Crystal; Symmetry; System; Method; Cell volume per atom [Å3/atom]; lab value
ordered W0.75Mo0.25Si2; P2/m; -3% isotropic strain within the (010) plane; PET-MAD-S 1.6 (machine-learned potential); 12.6; -
ZrSn3Se8; P-3m1; +0.75% isotropic strain within the (0001) plane; DFT-LDA; 24.7; -
Pt2ZnSn; F-43m; under an applied pressure of 16 GPa; rev-vdW-DF2; 15.7; -
Cs2HgS2; Pbam; +1.2% biaxial strain in the (010) plane; MACE-MPA-0 (machine-learned potential); 39.6; -
AlTaO4 (aluminum tantalate); P-4m2; -; SevenNet-0 (machine-learned potential); 10.0; AlTaO4 (C2/m): volume = 11.73 Å³/atom (diffraction)
ordered Ni2Ge0.5Sn0.5; P-6m2; under an applied pressure of 7.5 GPa; r2SCAN meta-GGA; 12.1; -
Cs2LiInCl6; P4/mmm; -; GGA-PBEsol; 27.9; Cs2LiInCl6 (R-3m): volume = 28.02 Å³/atom (diffraction)
VCl2Br2; Cm; at 3 GPa; vdW-DF2; 24.8; -